DFT results

Calculations on MnFeCo2P2 (space group Pmn21) with SevenNet-l3i5 (machine-learned potential) yield a cell volume per atom of 11.0 Å^3/atom. With MACE-MPA-0+D3(BJ) (machine-learned potential), we obtain for Zn₂Cd₂Te₃Se (space group R3m) a cell volume per atom of 30.3 Å^3/atom. With EAM (force field), we obtain for PbAg₃ (space group Fm3̄m) a cell volume per atom of 20.3 Å^3/atom. With PBE, we obtain for iridium oxide (space group P4₂/mnm) a cell volume per atom of 10.8 Å^3/atom. As measured, IrO2 (P42/mnm) has a volume of 10.68 Å³/atom (diffraction). Calculations on NiPtSi₂ (space group Pmn2₁) with PET-OMAD-S (machine-learned potential) yield a cell volume per atom of 13.4 Å^3/atom. With LAK, we obtain for Sn₂Pb₄S₄TeSe (space group C2) a cell volume per atom of 30.9 Å^3/atom. With PBE, we obtain for Ba2WTeO8 (space group I-4) a cell volume per atom of 17.6 Å^3/atom. With vdW-DF2, we obtain for MoReS4 (space group Pmma) a cell volume per atom of 20.4 Å^3/atom. Calculations on YLaSe₂ (space group P4/mmm) with LDA yield a cell volume per atom of 24.8 Å^3/atom. Calculations on Os4Cd3Si3 (space group C2/m) with PBEsol yield a cell volume per atom of 14.9 Å^3/atom. Calculations on tantalum pentoxide (space group Cmmm) with LDA yield a cell volume per atom of 13.4 Å^3/atom. In the lab, Ta2O5 (Pmmm) shows a volume of 12.73 Å³/atom (diffraction). With PBE, we obtain for Li₄RbCsI₆ (space group C2/m) a cell volume per atom of 37.3 Å^3/atom. Calculations on orthorhombic platinum silicide (space group Pnma) with PBEsol yield a cell volume per atom of 14.9 Å^3/atom. Measurements on it find a volume of 14.95 Å³/atom (diffraction). With MACE-MPA-0 (machine-learned potential), we obtain for ferric oxide (space group R3̄c) a cell volume per atom of 10.9 Å^3/atom. In the lab, Fe2O3 (C2/c) shows a volume of 10.07 Å³/atom (293 K, diffraction). With rev-vdW-DF2, we obtain for NbSeTe (space group P63mc) a cell volume per atom of 24.5 Å^3/atom. With PBE, we obtain for luzonite-type Ga₃InN₄ a cell volume per atom of 12.8 Å^3/atom. Calculations on tetragonal WSi2 (space group I4/mmm) with PBEsol yield a cell volume per atom of 13.4 Å^3/atom. Experiment gives it a volume of 13.48 Å³/atom (diffraction). Calculations on PdRuGe₂ (space group P2₁) with SevenNet-0 (machine-learned potential) yield a cell volume per atom of 15.2 Å^3/atom. Calculations on Hf3C2N (space group Immm) with PBEsol yield a cell volume per atom of 11.9 Å^3/atom. Calculations on Sc₅Y₂N₇ (space group C2/m) with PET-MAD-S 1.6+D3(BJ) (machine-learned potential) yield a cell volume per atom of 12.1 Å^3/atom. With PBEsol, we obtain for NbY₂LaO₇ (space group Cmcm) a cell volume per atom of 13.4 Å^3/atom. Calculations on fcc cobalt with MEAM (force field) yield a cell volume per atom of 11.0 Å^3/atom. As measured, it has a volume of 11.17 Å³/atom (diffraction). With PBE+D3(BJ), we obtain for strontium hydride (space group Fm3̄m) a cell volume per atom of 16.4 Å^3/atom. When SrH2 (Pnma) is measured, the volume is 14.93 Å³/atom (293 K, diffraction). Calculations on aluminum antimonide with PET-OMat-S (machine-learned potential) yield a cell volume per atom of 30.2 Å^3/atom. When it is measured, the volume is 28.86 Å³/atom (diffraction).